{"compound": "orthorhombic Tc2TaSi", "space_group": "Cmcm", "method": "DFT (r2SCAN)", "ρ [g/cm^3]": 11.53, "decomposition energy (negative if stable) [meV per atom]": 31, "atomization energy per atom [eV/atom]": 6.81, "density of states at the Fermi level [per eV per atom]": 0.60}
{"compound": "MnO", "space_group": "P63mc", "method": "r2SCAN+U", "largest local moment [Bohr magnetons]": 4.00, "magnetisation μ_0M [T]": 0.00, "expt.": "MnO (Fm-3m): ordered moment = 5 μB (for Mn, neutron diffraction)"}
{"compound": "K4MnO4I", "space_group": "P3m1", "method": "DFT (r2SCAN)", "largest local moment [Bohr magnetons]": 1.44, "magnetisation μ_0M [T]": 0.00, "energetic preference for ferromagnetism over the lowest-lying alternative ordering [meV per magnetic atom]": -1}
{"compound": "NOI", "space_group": "Pnma", "method": "r2SCAN+D4", "enthalpy of formation [eV/atom]": 0.17}
{"compound": "monoclinic Tl2CN2", "space_group": "C2/m", "method": "r2SCAN+rVV10", "calculated direct gap E_g^dir [eV]": 2.28}
{"compound": "NdNbO4", "space_group": "C2/c", "method": "DFT (r2SCAN)", "atomic volume [A^3/atom]": 13.4, "expt.": "volume = 13.22 Å³/atom (diffraction)"}
{"compound": "monoclinic Tl5Sm2Li9", "space_group": "C2", "method": "DFT (r2SCAN)", "atomic volume [A^3/atom]": 20.6}
{"compound": "orthorhombic SnCs2As2", "space_group": "Ibam", "method": "r2SCAN+rVV10", "enthalpy of formation [eV/atom]": -0.60}